First-principles data

We ran WC on NbTaCo (Imma, orthorhombic) (remark: doubtful: it includes the strain energy of another functional's geometry) and found that its ΔEf is -0.05 eV atom⁻¹.

We ran DFT (PBEsol) on NiCo3 (Pmmm, orthorhombic) and found that its bulk modulus K is 241 GPa.

When Mo2CrMn3 (R-3m) is calculated with MACE-MPA-0 (machine-learned potential), the atomic volume is 12.8 Å3/atom.

In experiments on LiO (P63/mmc), the highest zone-centre phonon is 790 cm⁻¹ (powder, Raman). When dilithium peroxide (LiO) (C2/m, monoclinic) is calculated with DFT (PBEsol) (remark: without LO-TO splitting), the highest optical phonon frequency at Γ is 880 1/cm.

We ran WC on Cr2TiNbHf2N6 (C2, monoclinic) and found that its magnetic moment is 0.37 μ_B/atom.

When HfScCoNi (Amm2, orthorhombic) is calculated with SevenNet-0 (machine-learned potential), the lowest Γ-point phonon frequency excluding acoustic modes (imaginary reported as negative) is 81.71 1/cm.

When LaH2I (P-3m1, trigonal) (+1.8% shear deformation between [11-20] and [0001]) is calculated with PET-MAD-S 1.6+D3(BJ) (machine-learned potential) (remark: without LO-TO splitting), the highest optical phonon frequency at Γ is 1026 1/cm.

When Al2Se5 (I4/m) (+2% uniaxial strain along [100]) is calculated with DFT (PBEsol) (remark: without LO-TO splitting), the highest optical phonon frequency at Γ is 401 1/cm.

When RhClI2 (C2/m) is calculated with optB88-vdW, the CBM effective mass is 1.09 mₑ.

We ran r2SCAN meta-GGA on NbTi2C2N (Amm2, orthorhombic) and found that its ΔEf is -0.67 eV atom⁻¹.

When Hf2SnS4TeSe (Cm, monoclinic) (+2.25% shear deformation between [100] and [010]) is calculated with rVV10 (remark: doubtful), the E_strained − E_unstrained is 0.402 meV per atom.

Experiment gives Mg2GeO4 (spinel, Fd-3m) an optical gap of 5.1 eV (film, spectroscopic ellipsometry). We ran HSE06 hybrid DFT on spinel magnesium orthogermanate and found that its calculated bandgap is 5.25 eV.

When Ga2AlN2As (Cm, monoclinic) is calculated with HISS+SOC (remark: doubtful), the calculated lowest direct band-gap energy E_dir is 0.667 eV.

When Ga0.2In0.8N (alloy, P63mc) is measured, the band gap is 0.98 eV (film, 10 K, photoluminescence). When In4GaN5 (R3m, rhombohedral) is calculated with DFT (PBEsol), the calculated bandgap is 0.00 eV.

When InAl2AsSb2 (Cm, monoclinic) is calculated with DFT (PBEsol), the Γ-point frequency of the computational cell's topmost phonon branch is 323.4 1/cm.

We ran DFT (PBEsol) on YAlF6 (Fm-3m, cubic) (-1.5% biaxial strain parallel to (001)) and found that its lowest Γ-point phonon frequency excluding acoustic modes (imaginary reported as negative) is -73.72 1/cm, its average electronic part of the relative permittivity is 1.976, its static refractive index n(0) averaged over directions is 1.406 and its optical anisotropy Δn (ne − no) is 0.002.